## orthorhombic CMo₂
r²SCAN results
lattice constant a: 4.724 Å
lattice constant b: 6.054 Å
lattice constant c: 5.209 Å
measured: a = 4.731 Å (powder XRD, on the paper's own axes)

## Be2(BO3)(OH) (Pbca)
r2SCAN+rVV10 results
cohesive energy: 6.04 eV per atom

## Dy2S3 (Pnma), on the r2SCAN structure
mTASK results
remark: 4f levels left out
computed band gap: 1.9 eV
measured: band gap = 1.77 eV (orthorhombic)

## Ba2GdInTe5 (Cmc21)
r2SCAN+D4 results
remark: in its own antiferromagnetic order
net moment: 0.0 μB per atom

## L21 MnRh₂Sn
r²SCAN results
energy of formation: -0.6 eV per atom

## AlC₃Ta₄ MAX phase
vdW-DF-cx results
energy of formation: -0.6 eV per atom

## cubic BaSnO3 (Pm-3m)
HSEsol results
isotropic shear modulus: 108 GPa
isotropic Young's modulus: 269 GPa
isotropic Poisson's ratio: 0.241
elastic constant C11: 319 GPa
elastic constant C12: 99.5 GPa
elastic constant C13: 99.5 GPa
measured: shear modulus = 99.9 GPa (polycrystal, 95% dense, ultrasonic pulse-echo), Young's modulus = 244 GPa (cubic, ceramic, 298 K, about 95% dense), Poisson's ratio = 0.22 (ceramic, 298 K, 95% dense, derived from measured E and G)

## K3Cu3Th2S7 (Cmcm)
r²SCAN results
energy of formation: -1.5 eV per atom